Computed values

Crystal, Space group, System, Theory, Remark, Maximum zone-center phonon frequency (no LO-TO splitting) [cm-1], observed
CO2, P4_2/mnm, under 2 GPa pressure, DFT (LDA), without LO-TO splitting, 2393, "CO2 (alpha-CO2 (cubic), Pa-3): highest zone-centre phonon = 2344 cm⁻¹ (film, 65 K, infrared transmission spectroscopy)"
GaB4As3P2, R3m, -, PET-OMat-S (machine-learned potential), without LO-TO splitting, 759, -
BaLi2GeS4, I-42m, -, PET-OMAD-S (machine-learned potential), without LO-TO splitting, 377, -
La3Si2, P4/mbm, on the lattice of Pu3Si2, DFT-PBEsol, without LO-TO splitting, 447, -
BeCaO2, I-42d, -, DFT-PBEsol, without LO-TO splitting, 689, -
BaSeP2O8, C2/m, -, MACE-MPA-0 (machine-learned potential), without LO-TO splitting, 1104, -
CrMn3, Pm-3m, -, DFT-PBEsol, without LO-TO splitting, 351, -
C4H5BrN2O, P-1, under 4 GPa pressure, r2SCAN+D3(BJ), without LO-TO splitting, 3628, -
WAg, Pm-3m, under 12 GPa pressure, MACE-MPA-0 (machine-learned potential), without LO-TO splitting, 177, -
C12H4I4O2S4, P-1, under 4.5 GPa pressure, rVV10, without LO-TO splitting, 3178, -
TiPt7, Fm-3m, -, EAM (force field), without LO-TO splitting, 253, -
Si4Ge7C5, Pm, -, PET-OMat-S (machine-learned potential), without LO-TO splitting, 943, -
Pb2HgSTeSe, Cm, -, DFT-r2SCAN, without LO-TO splitting, 205, -
ZrTa3Si2, Fmm2, -, MACE-MPA-0 (machine-learned potential), without LO-TO splitting, 338, -
BaEr2CuO5, Immm, -, PET-OMat-S (machine-learned potential), without LO-TO splitting, 776, -
LaBiCu2O4, P-3m1, -, SevenNet-l3i5 (machine-learned potential), without LO-TO splitting, 681, -
Ta2Al3Ti2, R-3m, -, HISS, without LO-TO splitting, 331, -
CaPt2GaSi, P4/nmm, -, SOGGA, without LO-TO splitting, 392, -
Sr3Bi2, R-3, -, DFT-PBEsol, without LO-TO splitting, 137, -
Mg2Al2ZnS6, C2/m, -, PET-OMat-S (machine-learned potential), without LO-TO splitting, 394, -
Ag6Si, P4/mmm, -, DFT-PBEsol, without LO-TO splitting, 284, -
TaRu2Al5, I4/mmm, -, DFT-PBEsol, without LO-TO splitting, 387, -
MgAuSb, F-43m, (001) plane strained biaxially by +1%, DFT-r2SCAN, without LO-TO splitting, 198, -
LaZnAl2Ge, I4mm, -, PET-OMAD-S (machine-learned potential), without LO-TO splitting, 281, -